DFT results

Formula & Space group & System & Theory & Volume [Å³ per atom] & lab value \\
\hline
Ti2RuAl & P4/mmm & - & MACE-MPA-0 (machine-learned potential) & 15 & - \\
rhombohedral silver bismuth selenide & R$\bar{3}$m & - & PBE+D3 & 25 & volume 24.77 Å³/atom (diffraction) \\
xenotime yttrium phosphate & - & - & PBEsol & 12 & volume 11.87 Å³/atom (diffraction) \\
ordered Mg$_{0.8}$Zn$_{0.2}$O & R$\bar{3}$m & -3% biaxial strain parallel to (10$\bar{1}$0) & SevenNet-l3i5+D3(BJ) (machine-learned potential) & 9 & - \\
calcium hexaboride (CaB$_{6}$) & Pm$\bar{3}$m & - & r²SCAN & 10 & volume 10.17 Å³/atom (diffraction) \\
CaCu5-type LaCo$_{5}$ & - & - & PBE & 14 & volume 14.96 Å³/atom (diffraction) \\
Pb$_{3}$Si$_{3}$CGe$_{5}$ & P3m1 & - & PET-OMat-S (machine-learned potential) & 25 & - \\
Mn$_{2}$Fe$_{2}$PtNi$_{5}$ & P4mm & +1% uniaxial strain parallel to [001] & r²SCAN+rVV10 & 12 & - \\
antifluorite magnesium plumbide & - & +2% uniaxial strain parallel to [110] & PBEsol & 27 & unstrained Mg2Pb (Fm-3m): volume 26.38 Å³/atom (293 K, diffraction) \\
NbRu$_{3}$O$_{8}$ & Cmmm & -3% uniaxial strain parallel to [100] & revPBE & 11 & - \\
Cu$_{3}$Sn$_{4}$O$_{12}$ & Im$\bar{3}$ & - & SevenNet-l3i5 (machine-learned potential) & 12 & - \\
TiPbCSn & P3m1 & - & SevenNet-0 (machine-learned potential) & 21 & - \\
AgCu & P4/mmm & - & LDA & 14 & - \\
TlSe-type In$_{0.5}$Ga$_{0.5}$Se & - & - & PBE & 27 & - \\
HfZrCl6 & P312 & at 3 GPa & LDA & 21 & - \\
Sr$_{2}$MnFeO$_{6}$ & P4/mmm & +1.5% biaxial strain parallel to (001) & SevenNet-l3i5 (machine-learned potential) & 12 & - \\